Crystal; Symmetry; Theory; Result; measured
lanthanum copper oxytelluride; P4/nmm; DD-RSH-CAM+SOC; calculated minimum vertical band gap 2.526 eV; band gap 2.31 eV (293 K, optical absorption edge)
InAlB2P4; Pmm2; PET-OMat-S (machine-learned potential); "Hill shear modulus 57.99 GPa; Hill-averaged Young's modulus 145.7 GPa; Hill-averaged Poisson ratio 0.256; empirically estimated Vickers hardness 8.756 GPa; longitudinal sound velocity v_l (polycrystalline) 7.098 km/s; aggregate shear-wave velocity V_S 4.064 km/s"; -
zinc-blende mercuric sulfide; -; HSEsol; calculated minimum vertical band gap 0.328 eV; HgS (F-43m): optical gap 0.54 eV (film, absorption edge from transmission and reflection)
SrMgZn2Si2; P-3m1; DFT (LDA); calculated bandgap 0.0 eV; -